First-principles data

[PET-OMat-S (machine-learned potential)] Cu2InNi2Sb (P-6m2): volume = 15 Å³ per atom
[DFT-LDA] FeK2Se2 (Ibam): maximum local spin moment = 3.249 Bohr magnetons
[r2SCAN+D3(BJ)] C5H5N3O (P-1): volume = 9 Å³ per atom; vs experiment: volume = 9.55 Å³/atom (10 K, diffraction)
[DFT (PBEsol)] HgMgSe2 (P-6m2): ΔE_f = -0.6 eV per atom
[DFT (PBEsol)] CoSnBiSb (Pm): density of electronic states g(E) within roughly 0.2 eV on either side of the Fermi level = 0.882 states/eV per atom, near-E_F spin polarization = -29.86 %, maximum local spin moment = 0.942 Bohr magnetons
[r2SCAN meta-GGA] Ru4Ti3V (P4/mmm) (remark: doubtful: it includes the strain energy of another functional's geometry): ΔE_f = -0.7 eV per atom
[r2SCAN meta-GGA] Cu4GeNi2O10Si (Cm), uniaxial strain ∥ [001]: +1.5% (remark: doubtful: two programs disagree under PBEsol): magnetic moment per atom = 0.4 Bohr magnetons per atom
[HSE06 hybrid DFT] Ti2PSb (P63/mmc): density of electronic states g(E) within roughly 0.2 eV on either side of the Fermi level = 0.273 states/eV per atom
[r2SCAN meta-GGA] BaCdGeS4 (P2_1/m): D_calc = 4.218 g/cm³, average nearest-neighbor distance = 2.393 Å, length of lattice vector a = 6.311 Å, lattice parameter b = 6.951 Å, length of lattice vector c = 8.379 Å, lattice angle β of the conventional cell = 105.1 °; vs experiment: BaCdGeS4 (orthorhombic, Fdd2): density = 4.08 g/cm³ (calculated from X-ray cell)
[HSE06 hybrid DFT] BeMgO2 (I-42d): elastic constant C33 = 170.3 GPa, elastic constant C44 = 135.3 GPa, Poisson's ratio from the Hill-averaged bulk and shear moduli = 0.301, longitudinal sound speed in the polycrystalline material = 9.468 km/s, transverse sound velocity v_t of the polycrystalline aggregate = 5.055 km/s, θ_D from the mean sound velocity = 808.1 K
[rev-vdW-DF2] AsFO (P2_1): length of lattice vector a = 4.003 Å, lattice parameter b = 4.407 Å, length of lattice vector c = 5.633 Å, D_calc = 3.693 g/cm³, average nearest-neighbor distance = 1.814 Å, lattice angle β of the conventional cell = 95.88 °
[HSE06 hybrid DFT] Bi3In4SbSn4 (P-43m), under an applied pressure of 1 GPa (remark: doubtful): density of electronic states g(E) within roughly 0.4 eV on either side of the Fermi level = 0.232 states/eV per atom
[DFT (PBEsol)] Cu4InZr (F-43m): volume = 14 Å³ per atom
[DFT (PBEsol)] triiron boride (Pnma): volume = 9 Å³ per atom
[DFT (PBEsol)] Co2IrSi5Ti (P3m1), biaxially strained by -0.5% in the (0001) plane: density of electronic states g(E) within roughly 0.2 eV on either side of the Fermi level = 0.550 states/eV per atom, E(ε) − E(0) = 0.664 meV atom⁻¹, ⟨σ_∥⟩ (tension positive) = -1.072 GPa
[AM05] Ni7Sb (P-6m2) (remark: doubtful: it includes the strain energy of another functional's geometry): ΔE_f = 0.0 eV per atom
[PET-OMat-S (machine-learned potential)] Cu2GePSc (I4mm) (remark: without LO-TO splitting): highest phonon wavenumber at q = 0 (without LO–TO splitting) = 376 cm⁻¹
[DFT-LDA] Fe2LaPb (P6_3/mmc) (remark: without LO-TO splitting): highest phonon wavenumber at q = 0 (without LO–TO splitting) = 240 cm⁻¹
[HSE12] Cu2ZnGeTe4 (I-4), +0.5% uniaxial strain along [001]: theoretical electronic band gap = 0.8 eV
[DFT-LDA] HfNi2Si (Pmma): density of electronic states g(E) within roughly 0.2 eV on either side of the Fermi level = 0.547 states/eV per atom
[SOGGA] BiLiO6Si2 (R3): volume = 9 Å³ per atom
[MACE-MPA-0 (machine-learned potential)] CTaV2 (Cmcm): volume = 12 Å³ per atom
[DFT (PBEsol)] CaINSr (P-6m2): effective mass of electrons = 0.63 m₀
[r2SCAN meta-GGA] AlB2N2As (P3m1): optical transition energy (median) = 7.702 eV